DFT results

Task: estimate the r2SCAN result for the (110) face of Heusler Ru2FeSi (slab: large).
Answer: H adsorption energy (r2SCAN) -0.79 eV, OH adsorption energy using the regularized-restored SCAN (r²SCAN) functional -0.64 eV and r²SCAN adsorption energy difference ΔE_H − ΔE_OH -0.15 eV

Q: What does r2SCAN+rVV10 give for the (100) face of RbSH [I4/m, No. 87]?
A: The surface formation energy is 0.37 J m⁻².

Task: estimate the r2SCAN result for LiCaSi2 [Pnma, No. 62].
Answer: bulk modulus K 51 GPa

Q: What does r2SCAN give for BiPd2Te2 [P63/mmc]?
A: The enthalpy of formation is -0.33 eV/atom.

Task: estimate the r2SCAN+U result for Mn2GaSbO6 [R3, No. 146].
Answer: enthalpy of formation -1.98 eV/atom

Task: estimate the GW (G0W0@r2SCAN) result for CsCd(NO2)3 [R3, No. 146] (start: r²SCAN).
Answer: computed bandgap 5.66 eV

Q: What does the study of a defect (r2SCAN, against HSE06's band edges) give for the point defect H_i in Zr3N4 [Pnma, No. 62]?
A: The defect formation energy at mid-gap under the most favorable growth conditions is 0.68 eV.

Q: What does HSE06 give for ilmenite-type TlSbO3 [R-3, No. 148]?
A: The computed smallest direct gap is 3.51 eV.

Task: estimate the r2SCAN result for the (11-20) face of ZnAl10O16 [R3m, No. 160].
Answer: surface formation energy 1.89 J m⁻²

Task: estimate the r2SCAN result for the (101) surface of Ta4NiAl [P4/mcc] (no spin).
Answer: surface formation energy 2.80 J m⁻²

Task: estimate the r2SCAN result for the (21-30) face of CoRh3Al10 [P6_3/mmc, No. 194] (NSP calculation).
Answer: surface formation energy 1.71 J m⁻²

Task: estimate the r2SCAN result for CuPt-ordered Ga0.5Al0.5As [R3m, No. 160].
Answer: algebraically smallest principal piezoelectric strain constant under a polar-axis field -0.7 pC/N, maximum thickness-shear electromechanical coupling coefficient k² 0.4 %, maximum e31,f 0.16 C/m2 and maximum piezoelectric energy-harvesting FOM (e31,f)²/(ε_0ε_r) 0.2 GPa

Task: estimate the r2SCAN result for Ni3CdN [Pm-3m, No. 221].
Answer: mean atomic volume 11.1 Å3/atom
Experimentally, Ni3CdN (Pm-3m) has a volume of 11.40 Å³/atom (diffraction).

Q: What does r2SCAN give for MnFe2Ga3 [P4/mmm, No. 123]?
A: The mass per unit volume is 7.85 g/cc, the energy above the lowest-energy combination of other phases is 33 meV/atom, the E_coh per atom is 3.64 eV/atom and the DOS(EF) is 0.41 per eV per atom.

Task: estimate the the study of a defect (r2SCAN+rVV10, against HSE06's band edges) result for the point defect Co_Sn in MgIn2SnAs4 [I-42m, No. 121].
Answer: defect formation energy at mid-gap under the most favorable growth conditions 2.54 eV

Task: estimate the r2SCAN result for SrCu11 [I41/amd].
Answer: computed bandgap 0.00 eV